DFT results

Within AM05, Co2 Ge1 Ni2 Ti1 [P4mm, tetragonal] (remark: doubtful: it includes the strain energy of another functional's geometry) is found to have an enthalpy of formation of -0.13 eV/atom.
rock-salt quicklime [Fm$\bar{3}$m, cubic] (+3% shear strain between [110] and [001]) was studied in PBEsol, where its strain energy equals 2.944 meV atom⁻¹ and its τ$_{shear}$ equals 2.329 GPa.
Within PBEsol, ordered CrIn$_{0.5}$Ga$_{0.5}$O$_3$ [Pm, monoclinic] (on the lattice of Mo2InGaO6) is found to have a mean NN distance of 1.942 Å and a mean distance d$_{avg}$ of the 6 nearest atoms from the Cr site of 2.083 Å.
Mn4 Ru1 Ta1 [F$\bar{4}$3m, cubic] (+1% biaxial strain in the (111) plane) was studied in r2SCAN, where its N(E) within ~0.2 eV of E$_F$ equals 0.889 states/eV per atom, its strain energy equals 3.862 meV atom⁻¹ and its average in-plane stress (tensile positive) equals 5.024 GPa.
ordered Hf$_{0.25}$Zr$_{0.75}$Ge [Cm, monoclinic] was studied in PET-OMAD-S (machine-learned potential), where its polycrystalline shear wave velocity equals 2.834 km/s and its elastic Debye temperature θ$_D$ equals 356.7 K.
Within LDA, Bi2 Ca1 In4 [C2/m, monoclinic] is found to have an atomic volume of 26.5 Å³/atom.
Ba2SrPd6Sn3 [C2/m] was studied in PBEsol, where its N(E) within ~0.4 eV of E$_F$ equals 0.552 states/eV per atom, its Voigt–Reuss–Hill shear modulus equals 25.38 GPa, its Hill-averaged Young's modulus equals 66.79 GPa, its Γ-point frequency of the computational cell's topmost phonon branch equals 196.9 cm-1, its alloy formation enthalpy from the R$\bar{3}$m parent compounds BaPd$_2$Sn and SrPd$_2$Sn equals 2.785 meV atom⁻¹ and its ν (Hill average) equals 0.316.
Al1 Cd1 Ga1 S2 Se1 Te1 [P1, triclinic] was studied in r2SCAN, where its total (electronic + ionic) dielectric constant equals 9.3.
MgBe2ZnS4 [P-42m] (+1% biaxial strain in the (001) plane) was studied in rSCAN, where its atomic volume equals 17.7 Å³/atom.
Within r2SCAN, Al1 As3 B2 [I$\bar{4}$m2, tetragonal] (at 7.5 GPa) (remark: doubtful: two programs disagree under PBEsol) is found to have a direction-averaged lattice contribution to the thermal conductivity at room temperature of 109.2 W m⁻¹ K⁻¹, a lattice thermal conductivity κ$_⊥$ (normal to c) at room temperature of 127.7 W m⁻¹ K⁻¹, a lattice thermal conductivity in the c direction at room temperature of 72.03 W m⁻¹ K⁻¹ and a mean κ$_{lat}$ of the monoisotopic crystal at room temperature of 111.0 W m⁻¹ K⁻¹.
Within r2SCAN, As1 Cd1 Rb1 [P4/nmm, tetragonal] is found to have an enthalpy of formation of -0.54 eV/atom.
Within PBEsol, La1 O1 Ti1 Y2 [P4/mmm, tetragonal] is found to have a frequency of the lowest Γ-point optical mode (negative values denote imaginary frequencies) of 100.4 cm-1.
Within HSE06, Nb3 Pd1 [Pm$\bar{3}$n, cubic] (remark: doubtful: it includes the strain energy of another functional's geometry) is found to have an enthalpy of formation of -0.22 eV/atom.
Fe1 Ga1 Ge1 [F$\bar{4}$3m, cubic] was studied in LDA, where its atomic volume equals 14.3 Å³/atom.
Within HSE06, K1 Nb1 O4 Rb2 [I$\bar{4}$2m, tetragonal] is found to have a C$_{13}$ of 26.57 GPa, a C$_{33}$ of 49.45 GPa, a C$_{44}$ of 10.39 GPa, a ν (Hill average) of 0.357, a longitudinal sound velocity v$_l$ (polycrystalline) of 3.679 km/s and a polycrystalline shear wave velocity of 1.735 km/s.
Br4 Cs2 F2 Se1 [I4/mmm, tetragonal] was studied in r2SCAN, where its atomic volume equals 33.2 Å³/atom.
Within r2SCAN+D3(BJ), N2 O2 Pt1 [R$\bar{3}$m, rhombohedral] (+1.5% biaxial strain in the (0001) plane) (remark: without LO-TO splitting) is found to have a maximum zone-center phonon frequency (no LO-TO splitting) of 2500 cm-1.
L10 IrMn [P4/mmm, tetragonal] (+0.75% uniaxial strain along [001]) was studied in r2SCAN, where its calculated VBM–CBM gap equals 0.00 eV.
Within LDA, NaZnAsO4 [I-4] (+2% uniaxial strain along [100]) is found to have an atomic volume of 13.2 Å³/atom.
Cu2 La1 O2 Sc1 Te2 [P4mm, tetragonal] was studied in HSE06 (remark: without LO-TO splitting), where its maximum zone-center phonon frequency (no LO-TO splitting) equals 456 cm-1.
CsCl-type ruthenium aluminide was studied in TM, where its atomic volume equals 13.2 Å³/atom. In experiments on RuAl (Pm-3m), the volume is 13.39 Å³/atom (diffraction).
Ag1 Ca2 Zn3 [R$\bar{3}$m, rhombohedral] was studied in PBEsol, where its atomic volume equals 19.6 Å³/atom.
Within r2SCAN, ordered Mg$_{0.25}$Hg$_{0.75}$S [P$\bar{4}$m2, tetragonal] (remark: doubtful) is found to have a lattice thermal conductivity in the c direction at room temperature of 0.605 W m⁻¹ K⁻¹.
Bi1 O8 Sb1 Y2 [Cmmm, orthorhombic] was studied in LDA, where its atomic volume equals 13.3 Å³/atom.
BeCu2SiS4 [I-42m] (+3% biaxial strain in the (100) plane) was studied in r2SCAN+D4, where its frequency of the lowest Γ-point optical mode (negative values denote imaginary frequencies) equals 105.0 cm-1, its mean electronic dielectric constant ε$_∞$ equals 6.604 and its orientationally averaged refractive index in the long-wavelength limit equals 2.570.
ordered Ga$_{0.75}$Al$_{0.25}$P$_{0.5}$Sb$_{0.5}$ [Amm2, orthorhombic] was studied in PBEsol, where its polycrystalline shear wave velocity equals 2.865 km/s and its elastic Debye temperature θ$_D$ equals 327.7 K.
Within PET-OMat-S (machine-learned potential), Ge4 Pb5 Si3 [P3m1, trigonal] is found to have an incompressibility of 41 GPa.
ordered In$_{0.2}$Ga$_{0.6}$Al$_{0.2}$Sb [R3m, rhombohedral] was studied in r2SCAN+D3(BJ), where its enthalpy of formation equals -0.19 eV/atom.
Within HSE06, GeSi5N8 [F-43m] (+1.6% uniaxial strain along [111]) is found to have a calculated E$_g$ (direct) of 4.755 eV, a strain energy of 4.951 meV atom⁻¹ and an axial stress under uniaxial loading (tensile positive) of 11.67 GPa.
C1 Ga1 Hf2 [R3m, rhombohedral] was studied in HSEsol, where its N(E) within ~0.2 eV of E$_F$ equals 0.193 states/eV per atom and its average v$_F$ equals 7.477 10⁵ m/s.
Within r2SCAN-L, La6N4TeS [C2/m] is found to have a N(E) within ~0.4 eV of E$_F$ of 0.265 states/eV per atom.
Within PET-OMat-S (machine-learned potential), Si1 Ti1 Y1 [P4/nmm, tetragonal] (remark: without LO-TO splitting) is found to have a maximum zone-center phonon frequency (no LO-TO splitting) of 292 cm-1.